Calculated properties

[r2SCAN+D3] BaIn2O4 (barium indium oxide) (P2_1/c, #14): formation energy = -2.20 eV/atom
[HSEsol] bixbyite lanthanum sesquioxide: calculated smallest valence-to-conduction band separation at the same k-point = 5.01 eV; vs experiment: La2O3 (C-form, Ia-3): optical gap = 5.6 eV (film, onset of strong absorption, UV absorption edge)
[r2SCAN+D4] β-germanium(II) telluride: calculated Eg = 0.13 eV; vs experiment: GeTe (R3m): optical gap = 0.5 eV
[DFT (LDA)] cubic SrTiO3 (Pm-3m): high-frequency dielectric constant = 6.30; vs experiment: electronic permittivity = 6.1 (from refractive index squared)
[r2SCANh] Mn15Si26 (I-42d): site-resolved spin magnetic moment of Mn = 2.54 Bohr magnetons
[revPBE] 2-manganese tetraphosphide: cell length a = 5.133 Å, cell length b = 5.863 Å, unit-cell edge length c = 5.893 Å, unit-cell parameter α = 107.30 deg, beta = 115.83 deg, interaxial angle gamma = 93.73 deg; vs experiment: a = 5.861, b = 5.104, c = 5.836 Å (diffraction, on the paper's own axes)
[vdW-DF2] La-Pt compound LaPt (Cmcm, #63): cell length a = 4.116 Å, cell length b = 11.834 Å, unit-cell edge length c = 4.649 Å; vs experiment: a = 3.974, b = 11.037, c = 4.558 Å (on the paper's own axes)
[hybrid DFT (HSE06)] Mn3Sn (P63/mmc): cell length a = 5.976 Å, unit-cell edge length c = 4.778 Å; vs experiment: a = 5.66, c = 4.53 Å (hexagonal DO19)
[MS2] tetragonal tricadmium diphosphide: formation energy = 0.01 eV/atom; vs experiment: formation enthalpy = -100.9 kJ/mol (298 K)
[r2SCAN+D3] CsCl-type TmCd (Pm-3m): longitudinal sound speed = 3.46 km s⁻¹, transverse sound velocity = 1.88 km s⁻¹, Debye temperature = 211 K
[r2SCAN+D3] defect chalcopyrite cadmium gallium sulfide: average volume per atom = 22.4 A^3/atom; vs experiment: volume = 22.37 Å³/atom (diffraction)
[revTPSS] dicalcium germanide (Pnma, #62): formation energy = -0.68 eV/atom
[r2SCAN0] AgTe (Pnma): average volume per atom = 26.8 A^3/atom; vs experiment: volume = 25.74 Å³/atom (diffraction)
[G₀W₀@HSE06] wurtzite magnesium telluride, geometry: r2SCAN-rVV10: calculated Eg = 4.21 eV; vs experiment: band gap = 3.49 eV (β, wurtzite, direct)
[revTPSS, Reuss's bound, as under hydrostatic pressure] dipotassium magnesium dicarbonate (R-3m, #166): bulk modulus B = 42 GPa; vs experiment: bulk modulus = 57 GPa (single crystal, synchrotron single-crystal XRD in a diamond-anvil cell)
[hybrid DFT (HSE06)] BiCdO2Cl (P2_1/m, #11): calculated smallest valence-to-conduction band separation at the same k-point = 4.29 eV
[RPBE] Nb2CAs MAX phase (P63/mmc): average volume per atom = 14.7 A^3/atom
[rVV10] karelianite (divanadium trioxide): cell length a = 4.932 Å, unit-cell edge length c = 14.311 Å; vs experiment: a = 4.95, c = 14 Å (corundum)
[r2SCAN+rVV10] rock salt potassium hydride: average volume per atom = 22.2 A^3/atom; vs experiment: volume = 23.15 Å³/atom (diffraction)
[r2SCAN0] rock salt potassium iodide: formation energy = -1.77 eV/atom; vs experiment: formation enthalpy = -78.3 kcal/mol (NaCl type, 298 K)
[rev-vdW-DF2] cubic CaZrO3 (Pm-3m): average volume per atom = 13.9 A^3/atom; vs experiment: volume = 12.99 Å³/atom (diffraction)
[vdW-DF2] beta-iron(II) sulphate: average volume per atom = 12.7 A^3/atom; vs experiment: volume = 11.81 Å³/atom (293 K, diffraction)
[r2SCAN+D3] β-RuP4 (P-1): calculated smallest valence-to-conduction band separation at the same k-point = 1.51 eV; vs experiment: band gap = 0.64 eV (h, triclinic, powder, 400 to 550 K, thermal gap, twice the resistivity activation energy, resistivity vs temperature)
[BEEF-vdW] GdScS3 (gadolinium scandium sulfide) (Pnma, #62) (remark: in its own antiferromagnetic order): magnetization M = 0.00 μB per atom